| formula | symmetry | case | lab value | method | remark | result |
|---|---|---|---|---|---|---|
| Ba2SeS | R-3m | Ba vacancy | - | r²SCAN+rVV10 with HSE06 band edges | further charges may be stable | number of unpaired electrons (q = +4) 0.00; number of unpaired electrons (q = +2) 0.00; number of unpaired electrons (q = -1) 1; number of unpaired electrons (q = -2) 0.00 |
| Ba4Hf3O10 | I4/mmm | O interstitial, in the growth that favours it most | - | r²SCAN with HSE06 band edges | - | formation energy (EF = Eg/2) 1.32 eV |
| BaMgNiF6 | P-31c | (10-11) face, outermost layer F, subsurface F and Ni and, on the other side, outermost layer F, subsurface F and Mg | - | r²SCAN+U | - | averaged surface energy E_surf 0.71 J/m2; position of filled surface states above the valence band edge 0.30 eV; surface LUMO depth below the bulk conduction band minimum 1.21 eV; average tensile surface stress (τ11 + τ22)/2 0.4 N/m |
| LuMoO4Br | P-1 | (001) face, outermost layer O, subsurface Br and Mo | - | r²SCAN | - | position of filled surface states above the valence band edge 0.20 eV; directionally averaged tensile surface stress 0.9 N/m |
| Ca7NbSi2N9 | P21/m | (010) surface, ending in Ca over 2 Ca | - | r²SCAN | - | surface energy σ 1.53 J/m2 |
| Nb2Ir2GaSb | I-42d | vacancy on the Nb sublattice | - | r²SCAN with HSE06 band edges | - | emission linewidth at 300 K for hole capture by the 0 charge state 0.21 eV |
| BaMgTe2 | Pnma | Te interstitial | - | r²SCAN+rVV10 with HSE06 band edges | further charges may be stable | trap level Et − Ev (0/1-) 1.63 eV; trap depth Ec − Et (0/1-) 0.32 eV; trap level Et − Ev (1-/2-) 1.70 eV; trap depth Ec − Et (1-/2-) 0.25 eV |
| Ba3Sc4O9 | R-3m | Ba vacancy, site 6c at 0 0 0.42 | - | r²SCAN with HSE06 band edges | - | trap level Et − Ev (2+/1+) 0.23 eV; trap depth Ec − Et (2+/1+) 4.73 eV; trap level Et − Ev (1+/0) 0.36 eV; trap depth Ec − Et (1+/0) 4.59 eV; trap level Et − Ev (0/1-) 0.52 eV; trap depth Ec − Et (0/1-) 4.43 eV |
| ordered SrSe0.75S0.25 | P4/mmm | vacancy on the S sublattice, in the growth that favours it most | - | r²SCAN+rVV10 with HSE06 band edges | further charges may be stable | formation energy at the VBM for charge state +2 -3.58 eV; formation energy at the VBM for charge state +1 -2.23 eV; formation energy at the VBM for charge state 0 0.39 eV |
| CO2 | P42/mnm | - | CO2 (Pa-3): volume 14.82 Å³/atom (150 K, diffraction) | r²SCAN+rVV10 | - | average volume per atom 13.5 Å³/atom |
| orthorhombic CaF2 | - | O substituting for F, site 4c at 0.48 0.25 0.84, in the growth that favours it most | - | r²SCAN with HSE06 band edges | - | formation energy at the VBM for charge state +3 -1.01 eV; formation energy at the VBM for charge state +2 -1.27 eV; formation energy at the VBM for charge state +1 -0.23 eV; formation energy at the VBM for charge state 0 1.48 eV; formation energy at the VBM for charge state -1 5.73 eV |
| columbite-type MgNb2O6 | - | self-trapped electron polaron | - | r²SCAN | - | stabilisation energy of the self-trapped state 0.65 eV; level depth from the CBM (E_CBM − E) 1.59 eV; lattice deformation energy 0.94 eV; migration barrier 0.19 eV |
| ordered In0.25Ga1.75O3 | P-1 | (100) face, outermost layer O, subsurface Ga, O and Ga, from the bulk band edges | - | HSE | - | ionisation energy 9.19 eV |
| CdSO4 | Cmcm | (110) surface, ending in O over S and 2 O | - | r²SCAN | - | shift of the outer O atoms toward the vacuum, relative to the slab midplane -0.18 angstrom |
| DyNbO4 | I41/a | Nb interstitial | - | r²SCAN with HSE06 band edges | - | number of unpaired electrons (q = -1) 0.00 |
| BaB12H12 | P31c | (11-20) face, outermost layer half a plane of H, subsurface half a plane of H, half a plane of H, B, BH, B, half a plane of H and B and, on the other side, outermost layer half a plane of H, subsurface half a plane of H, half a plane of H, B, H, B, B, half a plane of H and B | - | r²SCAN | - | averaged surface energy E_surf 0.17 J/m2; position of filled surface states above the valence band edge 0.34 eV; surface LUMO depth below the bulk conduction band minimum 0.30 eV; average tensile surface stress (τ11 + τ22)/2 0.0 N/m |
| Hf0.625Cr0.375O2 | P21/c | random-alloy phase | - | r²SCAN | - | avg. NN spacing (Hf–O) 2.12 angstrom; avg. NN spacing (Cr–O) 2.02 angstrom |
| As2S3O12 | P21/c | (10-2) face, outermost layer O, subsurface half a plane of O and O, from the bulk band edges | - | HSE | - | electron affinity 3.14 eV |
| Pt0.619Hf0.381Se2 | P-3m1 | random-alloy phase | - | r²SCAN+rVV10 | - | average volume per atom 23.5 Å³/atom |
| rocksalt RbF | - | Rb vacancy hopping, charge state -1 | - | RPA+ on HSE06's orbitals | - | migration barrier for a nearest-neighbor hop of 3.99 Å 0.75 eV |
| zincblende BAs | - | Cl_i migration, charge state -1 | - | HSE | this method missed its lab check | ΔEm for three-dimensional migration 1.72 eV |
| Ca6Bi2AsP | P21/c | O substituting for As | - | r²SCAN+rVV10 with HSE06 band edges | - | trap level Et − Ev (1+/0) 1.36 eV; trap depth Ec − Et (1+/0) 0.01 eV |
| Sr3In2Bi4 | C2/c | - | - | r²SCAN+rVV10 | - | density of states at the Fermi energy including spin-orbit interaction 0.03 per eV per atom |
| Ni2Al2Se5 | P-3m1 | - | - | r²SCAN+rVV10 | - | monolayer thickness excluding van der Waals radii 12.16 angstrom; monolayer strain on release from the crystal 0.0 %; basal spacing of the crystal 15.54 angstrom; d_min (interlayer, atom to atom) 4.01 angstrom |